Compound	Space group	System	Functional	Calculated energy band gap [eV]	experimental value
Cu$_{3}$TaTe$_{2}$S$_{2}$	No. 35	-	HSE06	1.94	-
La$_{7}$Cu$_{16}$ZnO$_{32}$	No. 1	-	HSE06	1.57	-
HfCr$_{2}$	No. 227	-	PBEsol	0.00	-
CaSi(BO3)2	R-3	-	HSE06	7.90	-
CuPdAsSe2	Cmc21	-	HSE06	0.00	-
SrZrTe$_{3}$	No. 62	-	HSE06	0.00	-
CdGa4Sb4S	R3m	-	HSE06	0.76	-
LiAlSe2 (lithium aluminum selenide)	Pna2_1	-	HSE06	4.17	band gap = 3.6 eV (powder, optical band gap)
TaPd$_{6}$Cd	No. 123	-	r²SCAN	0.00	-
CrAl31Bi16Sb16	C2	-	r²SCAN+rVV10	0.16	-
Ge$_{3}$TeSe$_{2}$	No. 36	-	HSE06	0.05	-
RhPd$_{3}$Si$_{8}$	No. 221	-	r²SCAN	0.00	-
GdY3Fe4O12	Pm	-	HSE06	3.64	-
Zn15Ge17As8P24	P1	no spin	r²SCANh	0.85	-
BeSiAsP	Cc	-	HSE06	1.69	-
K3In2Te4	Pnnm	-	r²SCANh	0.00	-